Benchmark for C22H18Cl2N2Pd (P-1)

Volume. Calculations give 10.12 Å³/atom with rVV10, 10.05 Å³/atom with r2SCAN+D3(BJ), 9.657 Å³/atom with SevenNet-l3i5+D3(BJ) (machine-learned potential) and 9.98 Å³/atom with r2SCAN+rVV10. Measurements give 11.11 Å³/atom (200 K, diffraction) and 10.53 Å³/atom (200 K, diffraction).